Simulation summary

Task: estimate the hybrid DFT (HSE06) result for monoclinic Au4AgIn [No. 12] (ε = +1.6% along [001], all other strain components zero) (remark: without LO-TO splitting).
Answer: maximum zone-center phonon frequency (no LO-TO splitting) 139 cm-1

Q: What does DFT (r2SCAN) give for rhombohedral ordered Zn0.25Hg0.75Se0.25Te0.75 [No. 160]?
A: The lowest optical-branch frequency at the BZ center (negative for an imaginary mode) is 16.48 cm-1.

Q: What does hybrid DFT (HSE06) give for TiHf3Mo2C3 [P3m1]?
A: The electronic DOS in a window of about ±0.2 eV centered on the Fermi energy is 0.519 states/eV per atom.

Q: What does DFT (PBEsol) give for tetragonal Ir2CdAl [No. 123] (in the Ir2ZnAl lattice)?
A: The lowest optical-branch frequency at the BZ center (negative for an imaginary mode) is 127.7 cm-1.

Task: estimate the DFT (r2SCAN) result for tetragonal ordered Sn0.125Si0.875 [No. 115] (biaxially strained by +1.2% in the (001) plane).
Answer: cell length a 3.987 angstrom, lattice constant c 11.09 angstrom, calculated density 2.971 g/cm^3, mean NN distance 2.407 angstrom, shortest center-to-vertex distance in the Si coordination polyhedron 2.382 angstrom and distance from silicon to the furthest atom in its first coordination sphere 2.552 angstrom

Q: What does DFT (LDA) give for orthorhombic Nb5Ni [No. 65] (15 GPa)?
A: The electronic DOS in a window of about ±0.2 eV centered on the Fermi energy is 0.926 states/eV per atom.

Task: estimate the DFT (r2SCAN) result for hexagonal Mg3In [No. 194].
Answer: electronic DOS in a window of about ±0.2 eV centered on the Fermi energy 0.406 states/eV per atom

Q: What does rSCAN give for tetragonal Ni2AuAl [No. 123] (in the Ni2AuGa lattice)?
A: The mean Fermi speed is 3.031 10⁵ m/s and the maximum atom-resolved spin moment is 0.000 Bohr magnetons.

Q: What does DFT (r2SCAN) give for trigonal Sr2H3Br [No. 164]?
A: The cell length a is 4.164 angstrom, the lattice constant c is 7.223 angstrom, the calculated density is 3.953 g/cm^3, the mean NN distance is 2.601 angstrom and the average distance between Sr and its 7 nearest neighbours is 2.580 angstrom.

Q: What does DFT (PBEsol) give for trigonal Cd3Mn3S2Se4 [No. 164] (remark: not the ground state)?
A: The calculated density is 6.274 g/cm^3, the mean NN distance is 2.649 angstrom, the cell length a is 3.792 angstrom, the lattice constant c is 18.75 angstrom and the Mn-site bond length averaged over the 6 nearest neighbours is 2.645 angstrom.

Task: estimate the DFT (r2SCAN) result for trigonal Cr2MoRh9 [No. 164].
Answer: net magnetic moment μ 0.31 μB per atom

Q: What does PET-OMat-S (machine-learned potential) give for monoclinic Pb3Hg2Se3Te2 [No. 8]?
A: The volume is 32.0 Å^3/atom.

When unstrained PdSb2 (Pa-3) is measured, the volume is 22.45 Å³/atom (diffraction).
Q: What does vdW-DF3-opt2 give for PdSb2 [Pnnm] (-2.4% uniaxial strain along [010])?
A: The volume is 23.9 Å^3/atom.

Q: What does r²SCAN+D4 give for orthorhombic CsAlS2 [No. 40]?
A: The calculated energy gap is 3.81 eV.

Q: What does DFT (r2SCAN) give for hexagonal LaYPd4Al2 [No. 187]?
A: The cell length a is 4.384 angstrom, the lattice constant c is 9.482 angstrom, the calculated density is 7.443 g/cm^3 and the mean NN distance is 2.718 angstrom.

Task: estimate the HSE03 result for cubic LiNbOsSi [No. 216].
Answer: calculated minimum direct band gap 2.058 eV and reciprocal of the direction-averaged inverse hole effective mass 0.447 m₀

Task: estimate the r²SCAN+rVV10 result for Nb3Te2 [I4/mmm] (-2% biaxial strain in the (001) plane).
Answer: electronic DOS in a window of about ±0.2 eV centered on the Fermi energy 0.426 states/eV per atom

Task: estimate the hybrid DFT (HSE06) result for In4Al2NSbAs4 [Pm] (+1.5% uniaxial strain along [100]).
Answer: volume 25.1 Å^3/atom

Task: estimate the DFT (r2SCAN) result for tetragonal Cs5AuBr4 [No. 139].
Answer: E_form -1.75 eV per atom

Q: What does hybrid DFT (HSE06) give for Ag2ZnSiSSe3 [Cm] (-1.6% biaxial strain in the (100) plane)?
A: The lowest optical-branch frequency at the BZ center (negative for an imaginary mode) is 44.02 cm-1.

Experimentally, unstrained NbN (P63/mmc) has a volume of 10.55 Å³/atom (diffraction).
Q: What does DFT (LDA) give for anti-NiAs-type NbN (biaxially strained by +0.5% in the (11-20) plane)?
A: The volume is 10.2 Å^3/atom.

Task: estimate the HISS result for trigonal HfV3S3Se5 [No. 156].
Answer: calculated energy gap 0.00 eV

Task: estimate the SCAN result for 1T-VSe2 (biaxially strained by -0.8% in the (0001) plane).
Answer: net magnetic moment μ 0.35 μB per atom

Task: estimate the DFT (PBEsol) result for orthorhombic CaAuLi [No. 44] (in the CaAuAg lattice).
Answer: electronic DOS in a window of about ±0.2 eV centered on the Fermi energy 0.471 states/eV per atom